With DFT (LDA), we obtain for Ge2OF2 (space group C2/m) a theoretical direct gap Eg,dir of 3.221 eV.

Calculations on cubic lanthanum aluminium oxide (space group Pm-3m) (+3% uniaxial deformation along [111]) with LDA (VWN) yield a theoretical direct gap Eg,dir of 3.413 eV. Experimentally, unstrained LaAlO3 (R-3c) has a band gap of 5.6 eV (single crystal, optical measurement).

Calculations on a sheet of MoS4W (+3% in-plane uniaxial strain perpendicular to the shortest lattice vector, other dimensions fixed) with DFT-PBEsol yield a theoretical direct gap Eg,dir of 1.665 eV.

With DFT-PBE, we obtain for marcasite FeS2 (space group Pnnm) (-1% biaxial strain in the (001) plane) a theoretical direct gap Eg,dir of 1.282 eV.

With HSE06@PBE, we obtain for AsBInN (space group P-6m2) a theoretical direct gap Eg,dir of 1.233 eV.

With DFT (LDA), we obtain for Ge3S2Sn2Te3 (space group Cm) (-0.8% uniaxial deformation along [010]) a theoretical direct gap Eg,dir of 0.339 eV.

With DFT-PBE, we obtain for O6Si2Ti (space group C2) (-2.4% uniaxial deformation along [010]) a theoretical direct gap Eg,dir of 4.189 eV.

With MS2, we obtain for paraelectric lithium metaniobate ((0001) plane strained biaxially by -0.5%) a theoretical direct gap Eg,dir of 2.716 eV. When unstrained LiNbO3 (R3c) is measured, the smallest direct gap is 4.12 eV (optical absorption).

Calculations on cubic potassium hexabromostannate(IV) (space group Fm-3m) (biaxially strained by +1.6% in the (001) plane, cell otherwise fixed) with PBE0@PBE yield a theoretical direct gap Eg,dir of 3.049 eV.

Calculations on ScGaO3 (space group Cm) (-0.8% biaxial strain in the (010) plane) with DFT-r2SCAN yield a theoretical direct gap Eg,dir of 3.599 eV.

Calculations on AlAuSe2 (space group Pmn2_1) (+2.4% uniaxial deformation along [100]) with PBE0@PBE yield a theoretical direct gap Eg,dir of 1.778 eV.

With rVV10, we obtain for Al2B3N3P2 (space group Cm) (at 5 GPa) a theoretical direct gap Eg,dir of 1.671 eV.

Calculations on Rh2O3 (space group R-3c) (+1.6% biaxial strain in the (0001) plane) with HSE06@PBE yield a theoretical direct gap Eg,dir of 2.044 eV. Experimentally, unstrained Rh2O3 (III, Pbca) has a band gap of 1.2 eV.

With HSE06@PBE, we obtain for Na2NbO6Ta (space group R3) (-0.5% uniaxial deformation along [0001]) a theoretical direct gap Eg,dir of 4.542 eV.

With LDA+U, we obtain for HfO8Si2Ti (space group I-4m2) (using the HfSnSi2O8 cell parameters) a theoretical direct gap Eg,dir of 2.729 eV.

With DFT-HSE06, we obtain for Ba2HfO6Pb (space group P4/mmm) (-1.2% uniaxial deformation along [001]) a theoretical direct gap Eg,dir of 2.213 eV.